- intermetallic AgGa$_{7}$ in Fm$\bar{3}$m, neutral Ga$_{i}$ defect, 32-atom host supercell: HSE06 density of states within about 0.4 eV of the Fermi energy 0.327 states/eV per atom
- BeZn3SeTe3 in Cm: PBEsol hole effective mass (harmonic mean over directions) 0.294 m0, Hill-averaged shear modulus G$_{H}$ 27.33 GPa, aggregate Young's modulus Y (VRH) 70.35 GPa, ν$_{H}$ 0.287, v$_{L}$ (polycrystal) 4.062 km/s
- Zr2C in P-3m1, Ti substituting for Zr, 25% Ti: PBEsol density of states within about 0.4 eV of the Fermi energy 0.853 states/eV per atom
- 2H delafossite copper aluminum oxide, Fe$_{Al}$ defect, 1 of 8 replaced: HSE06 (remark: doubtful) calculated largest gap near E$_{F}$ 1.282 eV
- barium phosphide (Ba$_{2}$P) in Fd$\bar{3}$m, (001)-oriented surface, d$_{slab}$ = 6.6 Å: PET-OMAD-S (machine-learned potential) γ$_{surf}$ 0.23 J/m2
- Hf$_{2}$ZrC$_{2}$N in P3m1, Mo$_{Hf}$ defect (next to 3 C and 3 N), 1 of 8 replaced: r²SCAN density of states within about 0.4 eV of the Fermi energy 0.243 states/eV per atom
- intermetallic Sr$_{2}$Au in I4/mcm, neutral Vac$_{Au}$ defect, supercell size: 24 atoms, chemical potential limit: Au-rich: PET-OMat-S (machine-learned potential) formation enthalpy 1.74 eV
- manganese carbonate in P2/c, neutral Vac$_{Mn}$ defect, 40-atom host supercell: LDA (remark: not the ground state) net μ$_{spin}$ per cell 33 Bohr magnetons, maximum spin magnetic moment on a single atom 4.767 Bohr magnetons
- copper niobate(100) surface in P$\bar{1}$, d$_{slab}$ = 14.6 Å: r2SCAN+D3(BJ) (remark: not the ground state) valence band maximum below the vacuum level 6.33 eV
- intermetallic Fe$_{4}$PtNi$_{3}$(11$\bar{2}$0) surface in R3m, d$_{slab}$ = 3.8 Å: r²SCAN density of states within about 0.2 eV of the Fermi energy 0.723 states/eV per atom
- zirconium oxide (Zr$_{5}$O$_{8}$) in R$\bar{3}$m: PBEsol density of states within about 0.4 eV of the Fermi energy 0.229 states/eV per atom
- AgSbS2 in Pnma: HSE06 volume 24.1 Å³/atom [expt.: AgSbS2 (C2/c): volume 23.17 Å³/atom (diffraction)]
- tungsten diarsenide in C2/m, Te$_{W}$ defect, 1 of 12 replaced: rev-vdW-DF2 density of states within about 0.4 eV of the Fermi energy 0.413 states/eV per atom
- mercury zinc telluride (Hg$_{3}$Zn$_{5}$Te$_{8}$) in Cm, neutral Vac$_{Te}$ defect (site 3 of 6), 32-atom host supercell: HSE06 calculated largest gap near E$_{F}$ 1.379 eV, calculated HOMO-LUMO energy gap ΔE$_{HL}$ 1.379 eV
- chromium vanadium sulfide (CrV$_{2}$S$_{4}$) in P$\bar{1}$, I$_{S}$ defect (5-fold site), 1 of 16 replaced: PBEsol substitution energy 2.02 eV
- δ′-dititanium nitride in I4$_{1}$/amd, Zr$_{Ti}$ defect, 1 of 20 replaced: r²SCAN substitution energy 0.43 eV
- zirconium tantalum nitride (Zr$_{5}$TaN$_{6}$) in Pm: HSE06 density of states within about 0.4 eV of the Fermi energy 0.253 states/eV per atom
- hafnium zirconium gold antimonide (Hf$_{3}$Zr$_{3}$AuSb$_{2}$) in P31m, Pb$_{Sb}$ defect, 1 of 6 replaced: HSE06 density of states within about 0.4 eV of the Fermi energy 0.467 states/eV per atom
- Mo$_{2}$GaC MAX phase in P6$_{3}$/mmc: PBEsol density of states within about 0.4 eV of the Fermi energy 0.581 states/eV per atom
- SrBi2O6 in P-31m, Zn substituting for Bi, 1 in 6: TASK net μ$_{spin}$ per cell 2.998 Bohr magnetons, maximum spin magnetic moment on a single atom 0.408 Bohr magnetons
- Sc$_{4}$Te$_{3}$Se in Pm$\bar{3}$m: PET-OMat-S (machine-learned potential) K$_{0}$ 64 GPa
- Y2Ir4RhB4 in Fmmm, Pd substituting for Ir (site 1 of 2), 1 in 12: r²SCAN lattice parameter a 5.465 angstrom, unit-cell parameter b 9.745 angstrom, c 11.33 angstrom, average distance from the dopant site to its 4 nearest neighbors 2.289 angstrom, volume change per atom 0.084 %
- intermetallic Ni$_{2}$AuCuSn$_{4}$ in P$\bar{3}$m1, Cd$_{Sn}$ defect (next to 3 Cu and 3 Ni), 1 of 16 replaced: r²SCAN lattice parameter a 4.079 angstrom, c 10.34 angstrom, average distance from the dopant site to its 6 nearest neighbors 2.711 angstrom, volume change per atom -0.036 %
- cubic strontium titanate, Si$_{O}$ defect, 1 of 24 replaced: BEEF-vdW (remark: doubtful: the moment doesn't fit the electron count, so bands are partly filled on this k-mesh) calculated largest gap near E$_{F}$ 0.720 eV, calculated HOMO-LUMO energy gap ΔE$_{HL}$ 0.000 eV [expt.: undoped SrTiO3 (perovskite, Pm-3m): band gap 3.3 eV]